Simulation summary

Ta3Ir4Cu (space group Pmmm); PET-MAD-S 1.6 (machine-learned potential); energy of formation -0.51 eV/atom
TiCuAl6 (space group Cmmm); HSE06; calculated band gap 0.00 eV
BaCdAu2Ga (space group I-4m2); r2SCAN; calculated band gap 0.00 eV
VSnO4 (space group Cmmm); r2SCAN+D3(BJ)-ATM; largest spin moment on one atom 0.882 μB
Hf3In (space group Fmmm); r2SCAN (remark: doubtful: the average over energy may be far from the value at the Fermi level itself, and can even change the other way); density of states within about 0.4 eV of the Fermi level 0.769 states/eV per atom
TiSi5C6 (space group P3m1); MS-B86bl; calculated smallest direct gap 1.644 eV
Ba2CuO3 (space group Immm); HSE03; density of states within about 0.2 eV of the Fermi level 0.096 states/eV per atom
Sc2TeSeH2 (space group P-6m2); LDA; energy of formation -1.27 eV/atom
ZnHOF (space group Pmn21); LDA (remark: doubtful: it includes the strain energy of another functional's geometry); energy of formation -1.89 eV/atom
Ta2TiSi2C5 (space group P3m1), -1.5% biaxial strain in the (11-20) plane; r2SCAN+rVV10+SOC; density of states within about 0.2 eV of the Fermi level 0.262 states/eV per atom
Sr3BeN2O (space group P4/mmm); PBEsol; volume 16.8 Å³/atom
ordered Si0.5Ge0.5O2 (space group P1); HSE06; calculated smallest direct gap 6.488 eV
Pb3SnO6 (space group R-3), at 6 GPa; PET-OMat-S (machine-learned potential); lowest optical phonon at the zone centre (negative if imaginary) 43.95 cm⁻¹
ordered InP0.25As0.25Sb0.5 (space group Amm2); PET-MAD-S 1.6 (machine-learned potential); energy of formation -0.27 eV/atom
ordered Cd0.2Zn0.8S0.8Te0.2 (space group R3m); Stillinger-Weber (force field); elastic constant C44 28.90 GPa; Poisson's ratio (Hill average) 0.328; longitudinal speed of sound in a polycrystal 5.636 km/s; transverse speed of sound in a polycrystal 2.850 km/s; elastic Debye temperature 336.3 K
VCr3 (space group Immm); PBEsol; volume 11.5 Å³/atom
NiSn (space group P63/mmc); r2SCAN; lowest optical phonon at the zone centre (negative if imaginary) 135.2 cm⁻¹
La2Ir2Ag (space group Immm), on the lattice of La2Ir2Cu; SCAN; density of states within about 0.2 eV of the Fermi level 0.633 states/eV per atom
powellite (CaMoO4), +0.5% biaxial strain in the (110) plane; r2SCANh; calculated smallest direct gap 4.812 eV; vs measured: unstrained CaMoO4 (tetragonal scheelite, I41/a): band gap = 4.5 eV (single crystal, optical absorption)
K2MgTe2 (space group Ibam); HSE06; calculated band gap 3.17 eV
ordered Zn0.25Hg0.75Se0.5S0.25Te0.25 (space group Pm); Stillinger-Weber (force field); volume 27.2 Å³/atom
ordered CuGe2Sb2.5As0.5 (space group Cm); r2SCAN; volume 26.7 Å³/atom
CaHgF4 (space group P4/mmm); r2SCAN; volume 14.0 Å³/atom
ordered HgS0.5Te0.5 (space group P-4m2), +2% biaxial strain in the (001) plane; CHGNet 0.3.0 (machine-learned potential); energy relative to the unstrained cell 1.034 meV/atom; mean in-plane stress, positive in tension 0.289 GPa